[DFT (r2SCAN)] Mg3Zn16AlO(OH)20F19 [P1], (001) surface: E_surf = 0.74 J m⁻²
[r2SCAN+rVV10] BeSiP2 [Pna21, orthorhombic]: calculated band gap = 1.43 eV
[hybrid DFT (HSE06)] AuRb [P63/mmc, hexagonal]: calculated minimum direct energy gap = 3.23 eV, calculated Eg^SOC = 3.17 eV
[a hydrogen-like model (on r2SCAN+rVV10's band mass)] AlAsO4 [Cmmm, orthorhombic], Si_Al defect (remark: a hydrogen-like estimate): HSE06 dopant donor ionization energy EC − ED = 0.04 eV, ionisation energy of the defect's deepest level with respect to the nearer band edge (HSE06) = 0.04 eV
[DFT (r2SCAN)] Mg3Te2I2 [P-3m1, trigonal]: shear modulus μ = 11 GPa, Young's modulus (Y) = 27 GPa
[r2SCANh] Be13C5N2 [C2]: formation enthalpy = -0.50 eV/atom
[hybrid DFT (HSE06)] tetragonal PdS: mean atomic volume = 17.2 Å³ per atom; vs experiment: volume = 17.07 Å³/atom (diffraction)
[revTPSS] MoScN2 [Pnma, orthorhombic]: formation enthalpy = -1.28 eV/atom
[DFT (r2SCAN)] MoVN3 [Cmcm, orthorhombic]: magnetic moment per atom = 0.33 Bohr magnetons per atom
[DFT (r2SCAN)] Bi2PbNi(103) surface [Pnma, orthorhombic], NM calculation: work function = 3.87 eV
[RPBE] Mo3Se3I(10-11) surface [R-3, rhombohedral]: Ead of H using RPBE = 0.44 eV, OH adsorption energy (RPBE) = 0.34 eV, relative adsorption energy Ead(H) − Ead(OH) at the RPBE level = 0.10 eV
[r2SCAN+rVV10] Bi2YO4I [P4/mmm, tetragonal]: shear modulus μ = 45 GPa, Young's modulus (Y) = 112 GPa
[DFT (r2SCAN)] TiPt2Cd [I4/mmm]: mass density = 14.30 g/cm3, energy relative to competing phases = 63 meV atom⁻¹, cohesion energy = 5.00 eV/atom, total density of states (TDOS) at EF = 0.19 per eV per atom
[DFT (r2SCAN)] Zn2HgO3 [Fdd2, orthorhombic]: mass density = 7.81 g/cm3, energy relative to competing phases = 82 meV atom⁻¹, cohesion energy = 3.13 eV/atom
[DFT (r2SCAN)] Zr2PO2(01-13) surface [P-3m1, trigonal]: work function = 3.12 eV
[hybrid DFT (HSE06)] ZnMg2Te3O12 [P-31m, trigonal]: formation enthalpy = -1.39 eV/atom